DFT results

rutile TiO2 [P42/mnm], +1.8% shear strain between [110] and [001] / HSE / computed direct gap E$_{g}$,dir: 3.307 eV [measured: unstrained TiO2 (rutile, P42/mnm): smallest direct gap 3.2 eV]
inverse spinel Cd$_{2}$SnO$_{4}$ [Imma] / GGA-PBE / computed direct gap E$_{g}$,dir: 0.275 eV
monoclinic LuAlTa$_{2}$O$_{8}$ [P2] / r²SCAN / electron band mass: 2.47 mₑ
monoclinic CsSrCl$_{3}$ [Cm], +0.75% [100] uniaxial strain / optB88-vdW (remark: doubtful) / directionally averaged hole effective mass (harmonic mean): 2.127 mₑ / E$_{strained}$ − E$_{unstrained}$: 0.146 meV/atom / uniaxial stress (tension positive): 0.174 GPa
tetragonal NaAgBr$_{2}$ [P4/mmm] / HSE06@PBE / computed direct gap E$_{g}$,dir: 3.816 eV
cubic V$_{6}$AuSi [Pm$\bar{3}$] / GGA-PBE / total magnetic moment per atom: 0.3 Bohr magnetons per atom
orthorhombic LuYGa$_{2}$O$_{6}$ [Imm2] / B3LYP+D3(BJ)-ATM / computed band-gap energy: 5.9 eV
BaAl2ZrO6 [R32] / r²SCAN (remark: without LO-TO splitting) / ω$_{max}$(Γ): 762 cm^-1
tetragonal K$_{2}$AuInI$_{6}$ [P4/mmm] / r²SCAN (remark: doubtful: it includes the strain energy of another functional's geometry) / E$_{f}$: -1.0 eV/atom
orthorhombic LiTaO$_{3}$ [Pnma] / r2SCAN+rVV10 / computed direct gap E$_{g}$,dir: 3.082 eV [measured: LiTaO3 (R3c): smallest direct gap 4.9 eV (298 K)]
1T-SnSe$_{2}$ [P$\bar{3}$m1], -0.5% (0001) biaxial strain / HSE06@PBE / computed band-gap energy: 0.9 eV [measured: unstrained SnSe2 (P-3m1): band gap 1.31 eV (indirect absorption edge at 5-300 K)]
rock-salt SiC / GGA-PBE (remark: doubtful: it includes the strain energy of another functional's geometry) / E$_{f}$: 0.5 eV/atom [measured: SiC (cubic, F-43m): formation enthalpy -65 kJ/mol]